Simulation summary

SnSi2Ge3 [I-4m2] (+3% biaxial strain in the (001) plane) was studied in PBEsol, where its mean atomic volume equals 24.2 Å3/atom.
Co2NiSi6 [I4/mmm] (+2.4% biaxial strain in the (001) plane) was studied in PBE, where its mean atomic volume equals 13.2 Å3/atom.
Within LDA, In2GaAlS6 [P-6m2] is found to have a mean atomic volume of 20.2 Å3/atom.
BaPbO2 [R-3m, rhombohedral] was studied in PBEsol (remark: doubtful), where its mean atomic volume equals 23.5 Å3/atom.
InAlNSb [Pmm2, orthorhombic] was studied in PET-OMat-S (machine-learned potential) (remark: doubtful: it relaxed to a cell whose proportions differ from the given one's by over 8%), where its mean atomic volume equals 21.6 Å3/atom.
Ba2LaNbO6 [C2/m, monoclinic] ((100) plane strained biaxially by -2%) was studied in PBEsol, where its mean atomic volume equals 15.5 Å3/atom. Measurements on unstrained Ba2LaNbO6 (C2/m) find a volume of 15.61 Å³/atom (300 K, diffraction).
Within MACE-MPA-0 (machine-learned potential), LuIr3B2 [P6/mmm, hexagonal] is found to have a mean atomic volume of 13.3 Å3/atom.
Ga3PSb2 [Imm2] (-3.6% biaxial strain in the (010) plane) was studied in WC, where its mean atomic volume equals 24.4 Å3/atom.
Pt2Pd4Ge2Si [Pm, monoclinic] was studied in PBE, where its mean atomic volume equals 15.3 Å3/atom.
Within GFN1-xTB (tight binding), In8P5As3 [Pm] (+2.4% uniaxial strain along [100]) is found to have a mean atomic volume of 27.4 Å3/atom.
Within PBEsol, PtNi5Si3 [Amm2] (+2.4% biaxial strain in the (001) plane) is found to have a mean atomic volume of 11.8 Å3/atom.
PbBi2Te4 [I-4m2] was studied in GFN1-xTB (tight binding), where its mean atomic volume equals 32.4 Å3/atom.
InNiO3 [P63/mmc, hexagonal] was studied in PW91, where its mean atomic volume equals 11.5 Å3/atom.
VNbCN [P3m1, trigonal] ((0001) plane strained biaxially by -1.5%) was studied in r²SCAN, where its mean atomic volume equals 9.6 Å3/atom.
Within PBEsol, WRu2Co3 [P3m1, trigonal] is found to have a mean atomic volume of 12.4 Å3/atom.
Within PBEsol, NbW [Cmmm] is found to have a mean atomic volume of 16.4 Å3/atom.